{"compound": "Ag2BiO3", "space_group": "Pnn2, No. 34", "system": "O-site Br (site 1 of 3), 1 in every 12 substituted", "method": "r2SCAN", "unit-cell parameter a [Å]": 6.136, "cell parameter along the b axis [Å]": 6.346, "unit cell dimension c [Å]": 10.17, "mean distance between the dopant and its 3 nearest neighbours [Å]": 2.949, "ΔV_atom/V_atom [%]": 7.665}
{"compound": "In3Ga2AlAs6", "space_group": "P1, No. 1", "system": "As-site Si (site 1 of 3), 1 in every 18 substituted", "method": "r2SCAN", "unit-cell parameter a [Å]": 5.853, "cell parameter along the b axis [Å]": 7.232, "unit cell dimension c [Å]": 8.340, "mean distance between the dopant and its 4 nearest neighbours [Å]": 2.482, "ΔV_atom/V_atom [%]": -0.157}
{"compound": "wolframite indium orthotantalate", "method": "HSE06", "unit-cell parameter a [Å]": 4.836, "cell parameter along the b axis [Å]": 5.798, "unit cell dimension c [Å]": 5.164, "interaxial angle β in the conventional cell [degrees]": 91.36, "experimental value": "a = 4.832 Å (powder XRD, on the paper's own axes)"}
{"compound": "α-magnesium silver antimonide", "method": "r2SCAN", "unit-cell parameter a [Å]": 9.222, "unit cell dimension c [Å]": 12.65, "experimental value": "a = 9.176, c = 12.696 Å (295 K, powder XRD)"}
{"compound": "PtPdSn4", "space_group": "P4/mmm", "method": "r2SCAN", "unit-cell parameter a [Å]": 4.583, "unit cell dimension c [Å]": 6.487}
{"compound": "InGa2P3", "space_group": "P2", "method": "r2SCAN", "unit-cell parameter a [Å]": 5.600, "cell parameter along the b axis [Å]": 5.619, "unit cell dimension c [Å]": 8.839}
{"compound": "Sc4GeAs2Se", "space_group": "P2/m", "system": "Ti substituting for Sc (next to 3 As, 1 Ge and 2 Se), 25% Ti", "method": "r2SCAN", "unit-cell parameter a [Å]": 6.601, "cell parameter along the b axis [Å]": 3.816, "unit cell dimension c [Å]": 6.631, "mean distance between the dopant and its 6 nearest neighbours [Å]": 2.659, "ΔV_atom/V_atom [%]": -4.149}
{"compound": "Zr5CSb3", "space_group": "P63/mcm, No. 193", "method": "r2SCAN", "unit-cell parameter a [Å]": 8.406, "unit cell dimension c [Å]": 5.867}
{"compound": "Ca2PtSi", "space_group": "R3m", "method": "r2SCAN", "unit-cell parameter a [Å]": 4.172, "unit cell dimension c [Å]": 22.83}
{"compound": "RbKNaSb", "space_group": "P-3m1", "system": "As substituting for Sb, 1 in 8", "method": "HSE06", "unit-cell parameter a [Å]": 5.639, "unit cell dimension c [Å]": 11.35, "mean distance between the dopant and its 11 nearest neighbours [Å]": 3.566, "ΔV_atom/V_atom [%]": -1.613}
{"compound": "barium iridium trioxide", "space_group": "P63mc, No. 186", "method": "r2SCAN", "unit-cell parameter a [Å]": 5.779, "unit cell dimension c [Å]": 5.094, "D_calc [g/cc]": 8.512, "average nearest-neighbor distance ⟨d_NN⟩ [Å]": 2.189, "shortest interatomic contact [Å]": 2.023, "experimental value": "BaIrO3 (5H, C2/m): density 9.08 g/cm³ (crystallographic density)"}
{"compound": "γ-tellurium(IV) oxide", "method": "HSE06", "unit-cell parameter a [Å]": 4.466, "unit cell dimension c [Å]": 8.876, "experimental value": "a = 4.343 Å (single crystal, 296 K, single-crystal X-ray diffraction, on the paper's own axes)"}
{"compound": "AgCuIn2Se2Te2", "space_group": "C2, No. 5", "system": "Te-site Sb, 1 in every 8 substituted", "method": "r2SCAN", "unit-cell parameter a [Å]": 8.629, "cell parameter along the b axis [Å]": 12.33, "unit cell dimension c [Å]": 6.138, "mean distance between the dopant and its 4 nearest neighbours [Å]": 2.695, "ΔV_atom/V_atom [%]": -0.219}
{"compound": "ZrTa2NbN4", "space_group": "P4mm, No. 99", "method": "r2SCAN", "unit-cell parameter a [Å]": 3.108, "unit cell dimension c [Å]": 9.102, "D_calc [g/cc]": 11.37, "average nearest-neighbor distance ⟨d_NN⟩ [Å]": 2.212, "shortest interatomic contact [Å]": 2.209}
{"compound": "SiBi4Te7", "space_group": "P-3m1, No. 164", "system": "Bi-site Pb (site 2 of 2), x_Pb = 25%", "method": "r2SCAN+rVV10", "unit-cell parameter a [Å]": 4.309, "unit cell dimension c [Å]": 24.18, "mean distance between the dopant and its 6 nearest neighbours [Å]": 3.190, "ΔV_atom/V_atom [%]": -2.082}
{"compound": "Nb12PtSn3", "space_group": "Pmmm", "method": "r2SCAN", "unit-cell parameter a [Å]": 5.235, "cell parameter along the b axis [Å]": 5.274, "unit cell dimension c [Å]": 10.59}
{"compound": "Pb2SeTe", "space_group": "Pmn21, No. 31", "method": "PBEsol", "unit-cell parameter a [Å]": 4.437, "cell parameter along the b axis [Å]": 12.56, "unit cell dimension c [Å]": 4.452}
{"compound": "Ca2Al2O5", "space_group": "Ima2", "system": "Na substituting for Ca, 1 in 8", "method": "r2SCAN", "unit-cell parameter a [Å]": 14.37, "cell parameter along the b axis [Å]": 5.439, "unit cell dimension c [Å]": 5.171, "mean distance between the dopant and its 7 nearest neighbours [Å]": 2.459, "ΔV_atom/V_atom [%]": -0.449}
{"compound": "Cr2CoGaO6", "space_group": "R3", "system": "Ni substituting for Co, 25% Ni", "method": "PBEsol", "unit-cell parameter a [Å]": 4.920, "unit cell dimension c [Å]": 13.34, "mean distance between the dopant and its 6 nearest neighbours [Å]": 2.008, "ΔV_atom/V_atom [%]": 0.491}
{"compound": "Sn3GeS3Se5", "space_group": "Pm, No. 6", "system": "Sn-site Ta (next to 2 S and 4 Se), 1 in every 6 substituted", "method": "r2SCAN+D3(BJ)", "unit-cell parameter a [Å]": 6.413, "cell parameter along the b axis [Å]": 3.712, "unit cell dimension c [Å]": 12.22, "mean distance between the dopant and its 6 nearest neighbours [Å]": 2.560, "ΔV_atom/V_atom [%]": -0.251}
{"compound": "Ti3MoC3", "space_group": "Cmcm", "method": "r2SCAN", "unit-cell parameter a [Å]": 8.650, "cell parameter along the b axis [Å]": 8.427, "unit cell dimension c [Å]": 4.322, "D_calc [g/cc]": 5.810, "average nearest-neighbor distance ⟨d_NN⟩ [Å]": 2.093, "shortest interatomic contact [Å]": 2.061}
{"compound": "WZ indium monophosphide", "system": "In-site Bi, 1 in every 24 substituted", "method": "r2SCAN", "unit-cell parameter a [Å]": 4.187, "unit cell dimension c [Å]": 6.868, "mean distance between the dopant and its 4 nearest neighbours [Å]": 2.762, "ΔV_atom/V_atom [%]": 1.226}
{"compound": "ScBiRu2O6", "space_group": "R3", "system": "Mg substituting for Sc, 1 in 4", "method": "r2SCAN", "unit-cell parameter a [Å]": 5.443, "unit cell dimension c [Å]": 13.70, "mean distance between the dopant and its 6 nearest neighbours [Å]": 2.155, "ΔV_atom/V_atom [%]": -0.794}
{"compound": "MnGaAl", "space_group": "P42/mmc, No. 131", "method": "r2SCAN", "unit-cell parameter a [Å]": 4.299, "unit cell dimension c [Å]": 5.267}